DFT results

## AgAsClIn [P3m1, #156], ε$_{biax}$ = +1% in the (0001) plane
r2SCAN+rVV10 results
E$_{strained}$ − E$_{unstrained}$: 1.293 meV/atom
average in-plane stress (σ$_{xx}$ + σ$_{yy}$)/2 (tensile > 0): 0.804 GPa

## Hf2TiNbN4 [Pmmm]
GGA-PBEsol results
ΔE$_f$: -1.77 eV/atom

## ordered In$_{0.5}$Ga$_{0.5}$Se, ultrathin sheet, ΔL/L$_0$ = +1.6% along the in-plane direction orthogonal to a shortest lattice vector, other dimensions clamped
GGA-PBE results
remark: without LO-TO splitting
highest optical phonon frequency at Γ: 257 cm-1

## Pb2HfTiO6 [P4mm]
PW91 results
calculated E$_g$: 1.76 eV

## La$_5$O$_9$Y [P3m1, #156], ε$_{biax}$ = -1.2% in the (0001) plane
MACE-MPA-0+D3(BJ) (machine-learned potential) results
E$_{strained}$ − E$_{unstrained}$: 3.168 meV/atom
average in-plane stress (σ$_{xx}$ + σ$_{yy}$)/2 (tensile > 0): -2.723 GPa

## C$_2$Ge$_2$PbSi$_3$ [Cmm2, #35]
r²SCAN results
a-axis length: 6.347 Å
lattice parameter b: 7.906 Å
lattice parameter c: 5.373 Å
mass per unit volume: 5.676 g/cc
mean nearest-neighbor separation: 2.105 Å
minimum distance from Pb to its nearest neighbors: 2.498 Å

## h-BN [P63/mmc], +0.75% biaxial strain in the (0001) plane
LDA results
E$_{strained}$ − E$_{unstrained}$: 2.893 meV/atom
average in-plane stress (σ$_{xx}$ + σ$_{yy}$)/2 (tensile > 0): 8.411 GPa

## BiZr [P6$_3$/mmc, #194]
LDA results
average DOS within approximately ±0.2 eV of the Fermi level: 0.458 states/eV per atom

## Se [P3121], +2.4% shear strain between [0001] and [11-20]
MACE-MPA-0+D3(BJ) (machine-learned potential) results
remark: doubtful: it relaxed to a cell whose proportions differ from the given one's by over 8%
wavenumber of the lowest-lying optical phonon at the Brillouin zone centre (negative if imaginary): 83.35 cm-1

## ordered HgSe$_{0.5}$Te$_{0.5}$ [R3m, #160], same cell size and shape as Cd$_2$SeTe
PET-MAD-S 1.6+D3(BJ) (machine-learned potential) results
wavenumber of the lowest-lying optical phonon at the Brillouin zone centre (negative if imaginary): 17.60 cm-1

## cubic BaO$_3$Ti [Pm-3m, #221], -4.5% biaxial (001) strain at constant perpendicular cell length
MACE-MPA-0 (machine-learned potential) results
E$_{strained}$ − E$_{unstrained}$: 77.96 meV/atom
average in-plane stress (σ$_{xx}$ + σ$_{yy}$)/2 (tensile > 0): -23.95 GPa

## MgO$_3$Si [R3c, #161], +2.4% biaxial (0001) strain at constant perpendicular cell length
GGA-PBE results
mean nearest-neighbor separation: 1.844 Å
minimum distance from O to its nearest neighbors: 1.788 Å
distance from O to its farthest first-shell neighbor: 2.166 Å

## CoPd [P3m1, #156]
GGA-PBE results
average DOS within approximately ±0.2 eV of the Fermi level: 1.203 states/eV per atom
degree of spin polarisation around E$_F$: -64.47 %
maximum atom-resolved spin moment: 1.993 μB
expt.: CoPd (alloy, Fm-3m): ordered moment = 2 μB (for Co, neutron diffuse scattering)

## CNNbTi [R3m, #160]
GGA-PBEsol results
average DOS within approximately ±0.2 eV of the Fermi level: 0.334 states/eV per atom
avg. Fermi velocity v$_F$: 6.511 10⁵ m/s

## alpha-Fe
GGA-PBE results
elastic stiffness c12: 156.6 GPa
elastic stiffness c44: 103.8 GPa
maximum atom-resolved spin moment: 2.194 μB
Poisson's ratio ν$_H$ in the Hill approximation: 0.312
polycrystalline longitudinal elastic wave velocity v$_l$: 6.239 km s⁻¹
v$_t$ (polycrystal): 3.264 km s⁻¹
expt.: C12 = 141 GPa (α, bcc, single crystal, 298 K), C44 = 116 GPa (α (ferrite), single crystal), ordered moment = 2.18 μB (for Fe, net of 3d and 4s parts, neutron diffraction), Poisson's ratio = 0.293 (293 K), longitudinal speed of sound = 5.85 km/s (293 K, isotropic solid), transverse speed of sound = 3240 m/s, or 3.24 km/s (298 K, Armco iron)

## ordered Ga$_{0.5}$Al$_{0.5}$Sb [P3m1, #156]
GGA-PBEsol results
wavenumber of the lowest-lying optical phonon at the Brillouin zone centre (negative if imaginary): 41.22 cm-1